DFT results

Formula  Symmetry  System  Method  Remark  Result  measured
AlN, layered hexagonal, buckling suppressed by constraint, cation-site dopants Mg (16.7%) and Ta (8.33%)  -  clamped to the wurtzite phase's (0001) plane at -2% biaxial strain, one quasi-random Al36Mg8Ta4N48 cell  r2SCAN+rVV10  not checked against measurements  unit-cell edge length a 3.116 Å; c lattice parameter 4.550 Å  -
LiNi2Si  Fm-3m  -  DFT-PBEsol  -  lattice parameter along the a axis 5.4769 Å  -
perovskite cell of 8 SrTiO3 units with 1 of its strontium atoms replaced by cadmium  -  stress-free, space group C2, pseudocubic axes a ≤ b ≤ c  DFT-PBEsol  not checked against measurements  unit-cell edge length a 3.878 Å; lattice constant b 3.881 Å; unit cell parameter c 3.881 Å; volume per f.u. 58.40 Å³; mean angle subtended at a shared anion by adjacent octahedral cations 164.5 °  -
rock salt AlN with Ga on 33.3% of the cation sites  -  stress-free, one quasi-random Al32Ga16N48 cell  DFT (LDA)  -  unit-cell edge length a 4.073 Å  -
layered hexagonal (held flat) Zn0.67Mg0.33O with Y on 4.17% of the cation sites and compensating vacancies on 2.08% of the cation sites  -  stress-free, one quasi-random Zn29Mg16Y2O48 cell  DFT (LDA)  not checked against measurements  unit-cell edge length a 3.429 Å; c lattice parameter 4.320 Å  -
B3-type AlN with cation-site occupancies of 25% Mg and 8.33% Mo  -  stress-free, one quasi-random Al32Mg12Mo4N48 cell  DFT-PBEsol  not checked against measurements  unit-cell edge length a 4.488 Å  -
polar orthorhombic (Pca21) Hf0.5Zr0.5O2 with Sc on 6.25% of the cation sites and F on 3.12% of the anion sites  -  stress-free, one quasi-random Hf15Zr15Sc2O62F2 cell  DFT-PBEsol  not checked against measurements  unit-cell edge length a 5.239 Å; b 5.032 Å; c lattice parameter 5.061 Å  -
B2 RhGa  Pm-3m  -  RPBE  -  lattice parameter along the a axis 3.059 Å  a = 3.01 Å (CsCl type)
Ti-substituted Pca2₁ Hf0.5Zr0.5O2, 12.5% of cation sites  -  stress-free, one quasi-random Hf14Zr14Ti4O64 cell  r2SCAN+rVV10  not checked against measurements  unit-cell edge length a 5.236 Å; b 4.996 Å; c lattice parameter 5.036 Å  -
CaNiN  P42/mmc  -  RPBE  -  lattice parameter along the a axis 3.5868 Å; unit-cell parameter c 7.1829 Å  a = 3.581, c = 7.01 Å
NbPS  No. 71  axes a < b < c  DFT-r2SCAN  -  lattice parameter along the a axis 3.489 Å; lattice constant b 4.715 Å; unit-cell parameter c 11.920 Å  a = 3.438, b = 4.725, c = 11.88 Å (diffraction, on the paper's own axes)
hexagonal AlN (layered, basal planes fixed flat) with site occupancies of 4.17% Ti (cation) and 4.17% C (anion)  -  stress-free, one quasi-random Al46Ti2C2N46 cell  DFT (LDA)  not checked against measurements  unit-cell edge length a 3.288 Å; c lattice parameter 4.121 Å  -
anatase TiO2 with 2 Gd for Ti and 1 O vacancy in 8 formula units  -  lowest arrangement found, stress-free, space group P1, the ideal anatase cell's axes a ≤ b  DFT-PBEsol  not checked against measurements; the anatase cell is probably only metastable; the anatase cell is partly reconstructed  unit-cell edge length a 3.505 Å; lattice constant b 3.714 Å; unit cell parameter c 10.719 Å; volume per f.u. 34.61 Å³; largest absolute difference between a cell angle and 90° 5.8 °  -
polar orthorhombic (Pca21) HfO2  -  (101) film at -1% biaxial strain  DFT (LDA)  not checked against measurements  unit-cell edge length a 5.182 Å; b 4.928 Å; c lattice parameter 4.992 Å  -
w-Al0.75Sc0.25N:La with La at 16.7% of cation sites  -  (0001) film at +1% biaxial strain, one quasi-random Al28Sc12La8N48 cell  DFT-PBEsol  not checked against measurements  unit-cell edge length a 3.401 Å; c lattice parameter 5.119 Å  -
rutile TiO2  -  (101) film strained 50% of the way to the lattice of RuO2, space group P21/c, the ideal rutile cell's axes  r2SCAN+rVV10  not checked against measurements  unit-cell edge length a 4.596 Å; lattice constant b 4.525 Å; unit cell parameter c 2.956 Å; volume per f.u. 30.74 Å³; largest absolute difference between a cell angle and 90° 0.5 °  -
layered hexagonal (held flat) Al0.83Sc0.17N with In on 12.5% of the cation sites  -  stress-free, one quasi-random Al34Sc8In6N48 cell  DFT-r2SCAN  not checked against measurements  unit-cell edge length a 3.416 Å; c lattice parameter 4.341 Å  -
w-GaN:Sc with Sc at 33.3% of cation sites  -  (0001) film at +1% biaxial strain, one quasi-random Ga32Sc16N48 cell  DFT-r2SCAN  not checked against measurements  unit-cell edge length a 3.338 Å; c lattice parameter 5.152 Å  -
HgPt  No. 123  -  DFT-r2SCAN  -  lattice parameter along the a axis 3.002 Å; unit-cell parameter c 3.904 Å  a = 2.971, c = 3.825 Å (diffraction)
layered hexagonal (held flat) Al0.67Sc0.33N with Ga on 16.7% of the cation sites  -  clamped to the wurtzite phase's (0001) plane at 0% biaxial strain, one quasi-random Al24Sc16Ga8N48 cell  DFT (LDA)  not checked against measurements  unit-cell edge length a 3.249 Å; c lattice parameter 4.497 Å  -
HfO2 (polar orthorhombic, No. 29) doped with Lu and Ta on 3.12% and 3.12% of the cation sites respectively  -  stress-free, one quasi-random Hf30LuTaO64 cell  DFT-PBEsol  not checked against measurements  unit-cell edge length a 5.230 Å; b 5.020 Å; c lattice parameter 5.044 Å  -
Cu4Hf3Si4  No. 71  axes a < b < c  DFT-r2SCAN  -  lattice parameter along the a axis 3.894 Å; lattice constant b 6.333 Å; unit-cell parameter c 12.938 Å  -
polar orthorhombic (Pca21) ZrO2 with Sc on 6.25% of the cation sites and compensating vacancies on 1.56% of the O sites  -  (001) film at +1% biaxial strain, one quasi-random Zr30Sc2O63 cell  DFT (LDA)  not checked against measurements  unit-cell edge length a 5.253 Å; b 5.065 Å; c lattice parameter 5.007 Å  -
wurtzite GaN with Li on 2.08% of the cation sites and Ti on 4.17% of the cation sites  -  stress-free, one quasi-random Ga45Ti2LiN48 cell  DFT-PBEsol  not checked against measurements  unit-cell edge length a 3.189 Å; c lattice parameter 5.181 Å  -